r²SCAN0 gives a selenium atom occupying an oxygen lattice site (next to 4 Y) in Y6MoO12 (No. 148) (1 in 36) a calculated largest gap near EF of 3.308 eV and a calculated E_gap (HOMO-LUMO) of 3.308 eV.
OFR2 gives neutral interstitial hydrogen in cubic CsVF3 (30-atom cell) a calculated largest gap near EF of 1.045 eV and a calculated E_gap (HOMO-LUMO) of 1.045 eV.
vdW-DF3-opt1 predicts that a neutral iodine-on-gold antisite defect in Ba2AuO2I (No. 166) (24-atom cell) has a calculated largest gap near EF of 2.213 eV and a calculated E_gap (HOMO-LUMO) of 2.213 eV.
Experiment gives undoped PtS (P42/mmc) an optical gap of 0.8 eV (298 K). DFT-LDA gives a bismuth atom occupying a platinum lattice site in PtS (No. 131) (1 in 16) a calculated largest gap near EF of 0.297 eV and a calculated E_gap (HOMO-LUMO) of 0.000 eV.
HSE predicts that an antimony atom occupying a selenium lattice site (next to 3 Cd and 1 Hg) in Cd3HgSe2Te2 (No. 6) (1 in 8) (remark: doubtful: the moment doesn't fit the electron count, so bands are partly filled on this k-mesh) has a calculated largest gap near EF of 0.306 eV, a calculated E_gap (HOMO-LUMO) of 0.000 eV, a net μ_spin per cell of 0.500 μB and a largest local magnetic moment (spin contribution) of 0.134 μB.
GAM predicts that Zn3S2Se (No. 115) has a calculated largest gap near EF of 2.143 eV and a calculated E_gap (HOMO-LUMO) of 2.143 eV.
HSE gives EuHCl (No. 129) a calculated largest gap near EF of 1.792 eV, a calculated E_gap (HOMO-LUMO) of 1.792 eV and a largest local magnetic moment (spin contribution) of 6.713 μB.
HSE gives an oxygen atom occupying a nitrogen lattice site (next to 1 N) in BaWN3 (No. 12) (1 in 18) a calculated largest gap near EF of 1.008 eV and a calculated E_gap (HOMO-LUMO) of 0.000 eV.
DD-RSH-CAM gives K2MoO3S (No. 2) a calculated largest gap near EF of 5.977 eV and a calculated E_gap (HOMO-LUMO) of 5.977 eV.
HSE gives Sr2CuSi2O7 (No. 113) (remark: doubtful) a calculated largest gap near EF of 3.704 eV.
HSE gives a neutral lead-on-tellurium antisite defect (site 3 of 3) in Pb3Zn2S2Te3 (No. 8) (30-atom cell) a calculated largest gap near EF of 0.773 eV and a calculated E_gap (HOMO-LUMO) of 0.773 eV.
r²SCAN predicts that a selenium atom occupying an arsenic lattice site in CaMn2As2 (No. 164) (1 in 12) has a calculated largest gap near EF of 0.330 eV and a calculated E_gap (HOMO-LUMO) of 0.000 eV.
As measured, AgInS2 (I-42d) has a band gap of 1.9 eV (chalcopyrite). DD-RSH-CAM gives chalcopyrite AgInS2 (No. 122) a calculated largest gap near EF of 1.860 eV and a calculated E_gap (HOMO-LUMO) of 1.860 eV.
Experiment gives undoped SrSnO3 (Pnma) a band gap of 4.1 eV. HSEsol predicts that neutral interstitial hydrogen in SrSnO3 (No. 11) (30-atom cell) has a calculated largest gap near EF of 2.221 eV, a calculated E_gap (HOMO-LUMO) of 0.966 eV, a net μ_spin per cell of 1 μB and a largest local magnetic moment (spin contribution) of 0.189 μB.
DD-r²SCANH gives a boron atom occupying a carbon lattice site in PbCO2Cl (No. 12) (1 in 8) a calculated largest gap near EF of 3.517 eV, a calculated E_gap (HOMO-LUMO) of 3.517 eV, a net μ_spin per cell of 1 μB and a largest local magnetic moment (spin contribution) of 0.120 μB.
Experimentally, undoped ZnS (sphalerite, F-43m) has a band gap of 3.7 eV (0 K). HSE gives a sodium atom occupying a zinc lattice site (site 2 of 8) in ZnS (No. 156) (1 in 24) a calculated largest gap near EF of 3.225 eV.
HISS gives CN (Pnnm) a calculated largest gap near EF of 6.124 eV and a calculated E_gap (HOMO-LUMO) of 6.124 eV.
HSE predicts that Fr2ZnF4 (No. 139) has a calculated largest gap near EF of 6.391 eV and a calculated E_gap (HOMO-LUMO) of 6.391 eV.
r²SCAN gives VAl2Cl8 (No. 15) a calculated largest gap near EF of 2.711 eV and a calculated E_gap (HOMO-LUMO) of 2.711 eV.
In experiments on ZnTe (P63mc), the band gap is 2.3 eV (nanostructure, micro-photoluminescence of single nanowires at room temperature). HSE predicts that a calcium atom occupying a zinc lattice site in hexagonal ZnTe (No. 186) (1 in 18) has a calculated largest gap near EF of 2.193 eV and a calculated E_gap (HOMO-LUMO) of 2.193 eV.
In experiments on CdSiAs2 (I-42d), the band gap is 1.51 eV (chalcopyrite). HSEsol gives chalcopyrite CdSiAs2 (No. 122) a calculated largest gap near EF of 1.361 eV and a calculated E_gap (HOMO-LUMO) of 1.361 eV.
HSE03 gives the neutral cadmium vacancy in MgCd3Zn2O6 (No. 146) (24-atom cell) a calculated largest gap near EF of 0.678 eV, a calculated E_gap (HOMO-LUMO) of 0.045 eV, a net μ_spin per cell of 2 μB and a largest local magnetic moment (spin contribution) of 0.632 μB.
HSE gives the neutral gallium vacancy in Sc2GaAlN4 (No. 12) (32-atom cell) a calculated largest gap near EF of 2.437 eV and a calculated E_gap (HOMO-LUMO) of 0.000 eV.
DD-r²SCANH gives a neutral thallium-on-potassium antisite defect in Rb2KTlBr4 (No. 10) (32-atom cell) a calculated largest gap near EF of 6.172 eV and a calculated E_gap (HOMO-LUMO) of 6.172 eV.
Hartree-Fock predicts that a sulfur atom occupying an oxygen lattice site (next to 1 V) in CaV2O5 (No. 59) (1 in 20) (remark: not the ground state) has a calculated largest gap near EF of 10.13 eV and a calculated E_gap (HOMO-LUMO) of 10.13 eV.
HSE predicts that Ca2IrNiO6 (No. 12) has a calculated largest gap near EF of 1.340 eV, a calculated E_gap (HOMO-LUMO) of 1.340 eV and a largest local magnetic moment (spin contribution) of 1.781 μB.
DD-RSH-CAM predicts that a phosphorus atom occupying an antimony lattice site (next to 2 Al and 2 Ga) in Ga5AlAs4Sb2 (No. 25) (25% P) (remark: doubtful: the k-mesh, or the interpolation on it, may be too coarse) has a calculated largest gap near EF of 1.177 eV and a calculated E_gap (HOMO-LUMO) of 1.177 eV.
HSE gives Y6RuI10 (No. 2) a calculated largest gap near EF of 1.638 eV and a calculated E_gap (HOMO-LUMO) of 0.746 eV.
OFR2 gives a neutral Cs vacancy in CsAuTe2Se (C2/c) (40-atom cell) a calculated largest gap near EF of 0.731 eV and a calculated E_gap (HOMO-LUMO) of 0.000 eV.
In experiments on SrS2 (C2/c), the band gap is 2.47 eV (nanostructure, diffuse reflectance). r²SCAN+D3(BJ)-ATM gives SrS2 (No. 15) a calculated largest gap near EF of 1.737 eV and a calculated E_gap (HOMO-LUMO) of 1.737 eV.
HSE predicts that the neutral gallium vacancy (site 2 of 2) in Mg3Ga2SnO8 (No. 8) (28-atom cell) has a calculated largest gap near EF of 1.679 eV, a calculated E_gap (HOMO-LUMO) of 1.537 eV, a net μ_spin per cell of 3 μB and a largest local magnetic moment (spin contribution) of 0.814 μB.
mBEEF gives rhombohedral BiFeO3 (No. 161) a calculated largest gap near EF of 1.870 eV and a calculated E_gap (HOMO-LUMO) of 1.870 eV.